Within PET-MAD-S 1.6 (machine-learned potential), cubic Cu2O (Pn-3m, #224) is found to have a volume of 12.7 A^3/atom. As measured, it has a volume of 12.97 Å³/atom (diffraction).

hexagonal Ta4InGeN2 (P-6m2, #187) was studied in PBEsol, where its volume equals 14.4 A^3/atom.

Within PBEsol+D3(BJ), rhombohedral NaLaSe2 (R-3m, #166) is found to have a volume of 26.1 A^3/atom.

TaNb2Au6 (R-3m) (at 6 GPa) was studied in PET-MAD-S 1.6 (machine-learned potential), where its volume equals 16.6 A^3/atom.

Within TM, β-LuBO3 is found to have a volume of 11.4 A^3/atom. When it is measured, the volume is 11.31 Å³/atom (diffraction).

Within r2SCAN, monoclinic InGaAlSb3 (Cm, #8) is found to have a volume of 31.1 A^3/atom.

hexagonal BaNiGa (P6_3/mmc, #194) was studied in MACE-MPA-0 (machine-learned potential), where its volume equals 26.0 A^3/atom.

Within PET-OMAD-S (machine-learned potential), tetragonal MgAs2 (I4_122, #98) is found to have a volume of 23.7 A^3/atom.